First-principles data

With PBEsol, we obtain for LiNbO3-type lithium tantalate (-1.6% [0001] uniaxial strain) a mean atomic volume of 10 A^3/atom. Measurements on unstrained LiTaO3 (R3c) find a volume of 10.56 Å³/atom (diffraction).
With EAM (force field), we obtain for WPt$_{3}$ [I4/mmm] (biaxial ε$_{∥}$ = -2.25%, (001) plane) a mean atomic volume of 16 A^3/atom.